At the DFT (r2SCAN) level, ScCu2 (I4/mmm) shows a bulk modulus of 112 GPa. At the DFT (r2SCAN) level, MnFe4Ga (P3m1) shows a bulk modulus of 147 GPa. At the r²SCAN+rVV10 level, chalcopyrite CdSnAs2 (I-42d) shows a bulk modulus of 58 GPa. According to r²SCAN+U, monoclinic Sm2MnTiO6 (P21/c) has a bulk modulus of 173 GPa. According to r²SCAN+rVV10, wurtzite LaN has a bulk modulus of 92 GPa. Experimentally, LaN (Fm-3m) has a bulk modulus of 135.5 GPa (powder, high-pressure XRD). At the DFT (r2SCAN) level, NaVO2 (R-3m) shows a bulk modulus of 128 GPa. At the r²SCAN+U level, alpha-NaFeO2 (R-3m) shows a bulk modulus of 128 GPa. At the DFT (r2SCAN) level, perovskite NaSbO3 (Pnma) shows a bulk modulus of 150 GPa. According to DFT (r2SCAN), rhombohedral Ba2MgC6O6N6 (R-3) has a bulk modulus of 72 GPa. According to r²SCAN+rVV10, rhombohedral Li3Au2In3 (R3m) has a bulk modulus of 70 GPa. At the DFT (r2SCAN) level, monoclinic Cu2NiSiO5 (C2/m) shows a bulk modulus of 133 GPa. At the DFT (r2SCAN) level, hexagonal SrGaAsO (P63mc) shows a bulk modulus of 65 GPa. At the DFT (r2SCAN) level, tetragonal TaMn2Pt9 (P4/mmm) shows a bulk modulus of 235 GPa. At the DFT (r2SCAN) level, cubic Hf4BN3 (Pm-3m) shows a bulk modulus of 251 GPa. At the DFT (r2SCAN) level, orthorhombic Y3Te2 (Pnma) shows a bulk modulus of 66 GPa. According to DFT (r2SCAN), L21 Ni2VGa has a bulk modulus of 206 GPa. At the DFT (r2SCAN) level, monoclinic Mg2GaSbN4 (Pc) shows a bulk modulus of 142 GPa. According to DFT (r2SCAN), Sr2GaGeN (P21/m) has a bulk modulus of 53 GPa. At the r²SCAN+rVV10 level, BiO2 (C2/c) shows a bulk modulus of 93 GPa. At the DFT (r2SCAN) level, NiAs-type PdTe shows a bulk modulus of 105 GPa. At the DFT (r2SCAN) level, TmGaAl (P-62m) (no spin) shows a bulk modulus of 84 GPa. At the r²SCAN+rVV10 level, cubic Al8BiAs7 (F-43m) shows a bulk modulus of 72 GPa. According to DFT (r2SCAN), MnB4 (Pnnm) has a bulk modulus of 280 GPa. Experiment gives MnB4 (monoclinic, Peierls-distorted, P21/c) a bulk modulus of 254 GPa (synchrotron powder X-ray diffraction in diamond anvil cell). According to r²SCAN+U, orthorhombic LaMoO3 (Pnma) has a bulk modulus of 177 GPa. At the r²SCAN+U+rVV10 level, 2H-YCuO2 shows a bulk modulus of 129 GPa. According to DFT (r2SCAN), hexagonal Ti2Fe3Si (P63/mmc) has a bulk modulus of 162 GPa. At the DFT (r2SCAN) level, monoclinic K2Zn3F8 (C2/m) shows a bulk modulus of 50 GPa. According to r²SCAN+rVV10, triclinic NaYCl4 (P-1) has a bulk modulus of 26 GPa. According to DFT (r2SCAN), tetragonal ZrPt8 (I4/mmm) has a bulk modulus of 254 GPa. According to r²SCAN+rVV10, triclinic SbI3Br2Cl6 (P-1) has a bulk modulus of 11 GPa. At the DFT (r2SCAN) level, tetragonal LaFeSi (P4/nmm) shows a bulk modulus of 63 GPa. At the DFT (r2SCAN) level, cubic Ta2Co21B6 (Fm-3m) shows a bulk modulus of 243 GPa.